Y₃Ru in Pnma, -3% biaxial strain in the (001) plane
functional: LAK
energy relative to the unstrained cell: 16.58 meV/atom
mean in-plane stress, positive in tension: -2.989 GPa

GeSi₂ in Imma
functional: PBE+SOC
computed smallest direct gap: 0.522 eV

HfW₃Mo₂N₆ in P-3m1, +2% biaxial strain in the (0001) plane
functional: PBEsol
strain normal to the (0001) plane: -1.169 %

LiFeP in P4/nmm, +3% uniaxial strain along [110]
functional: PBEsol
density of states within about 0.2 eV of the Fermi level: 0.507 states/eV per atom
energy relative to the unstrained cell: 6.884 meV/atom
uniaxial stress, positive in tension: 5.522 GPa

Pb5C4Ge in R3m
functional: PBEsol
density of states within about 0.2 eV of the Fermi level: 0.189 states/eV per atom

NiAs-type barium monoxide, -1.6% uniaxial strain along [1-100]
functional: vdW-DF
volume: 21.6 Å³/atom

AuZn2 in I4/mmm, +1.5% uniaxial strain along [110]
functional: vdW-DF-cx
density of states within about 0.2 eV of the Fermi level: 0.238 states/eV per atom
mean Fermi velocity: 12.10 10⁵ m/s

magnesia (MgO) in P4₂/mnm, -1% uniaxial strain along [001]
functional: rigid-ion Morse (force field)
volume: 12.6 Å³/atom
experiment: unstrained MgO (Fm-3m): volume 9.34 Å³/atom (296 K, diffraction)

Sb₈Te₉ in R-3m
functional: PBE+D3(BJ)
lattice constant a: 4.286 Å
lattice constant c: 100.4 Å
density: 6.623 g/cm³
mean distance to the nearest neighbour: 3.021 Å
shortest distance from Te to its first shell of neighbours: 3.003 Å
longest distance from Te to its first shell of neighbours: 3.160 Å
experiment: a = 4.274, c = 102.69 Å (293 K, diffraction)

rock salt potassium fluoride
functional: r2SCAN
electron effective mass: 0.55 m_e

GeScInSe₄ in I-4m2, +2% biaxial strain in the (001) plane
functional: PET-MAD-S 1.6 (machine-learned potential)
volume: 25.0 Å³/atom

Fe₂PdPtNi₄ in Pmm2
functional: PET-OMat-S (machine-learned potential)
bulk modulus: 129 GPa

BaSrHf₂O₆ in P4/mmm, +3% biaxial strain in the (001) plane, other dimensions held
functional: HSE06@PBE
computed band gap: 5.22 eV

MnRu2Ge in Fm-3m
functional: r2SCAN
remark: not the ground state; without LO-TO splitting
highest zone-center phonon: 263 cm-1

Ta₆GaPb in Pm-3
functional: SCAN
density of states within about 0.2 eV of the Fermi level: 1.285 states/eV per atom

GaAl₂As₃ in Imm2, at 3 GPa
functional: PBEsol
remark: doubtful
electron effective mass: 0.31 m_e

CaSnZr2O6 in P4/mmm
functional: HSE06
computed smallest direct gap: 3.762 eV

MgNd₂Cu₂ in P4/mbm, -0.8% biaxial strain in the (001) plane
functional: PBEsol
remark: doubtful
density of states within about 0.2 eV of the Fermi level: 3.936 states/eV per atom
energy relative to the unstrained cell: 25.71 meV/atom

GeSiO4 in I-4
functional: PBEsol
volume: 15.5 Å³/atom

TaNb2VO10 in Pm, -0.5% uniaxial strain along [100]
functional: CHGNet 0.3.0 (machine-learned potential)
energy relative to the unstrained cell: 0.113 meV/atom
uniaxial stress, positive in tension: -0.520 GPa

zinc blende gallium(III) nitride
functional: PBEsol
computed band gap: 1.70 eV
experiment: band gap 3.3 eV (cubic)

SrCaZr₂O₆ in Fm-3m
functional: PBEsol
electron effective mass: 0.50 m_e

PbSn₄ in I-4m2
functional: PBEsol
formation energy: 0.08 eV/atom

SrPbZrTiO₆ in Pmm2, -3% uniaxial strain along [001]
functional: PBE
hole mass (harmonic mean over directions): 0.597 m_e
energy relative to the unstrained cell: 3.569 meV/atom
uniaxial stress, positive in tension: -2.893 GPa

CdMg3Te4 in Cm
functional: LAK
hole mass (harmonic mean over directions): 0.436 m_e

CsRbZrI₆ in F-43m
functional: PBE
bulk modulus: 8 GPa

Ag₆CS in P-6m2
functional: PBE
volume: 17.5 Å³/atom

L12 PdCu₃ in Pm-3m
functional: PBE
volume: 12.8 Å³/atom
experiment: volume 12.56 Å³/atom (diffraction)

Y3Si6N11 in P4bm
functional: GFN1-xTB (tight binding)
volume: 12.9 Å³/atom

WMoN2 in P63/mmc
functional: PET-OMat-S (machine-learned potential)
volume: 10.2 Å³/atom

rock salt indium(III) antimonide in Fm-3m, +0.5% uniaxial strain along [111]
functional: PBEsol
energy relative to the unstrained cell: -0.032 meV/atom
uniaxial stress, positive in tension: 0.011 GPa

TiMo₃S₈ in P-6m2, -1% biaxial strain in the (0001) plane
functional: PBE+D3(BJ)
volume: 17.2 Å³/atom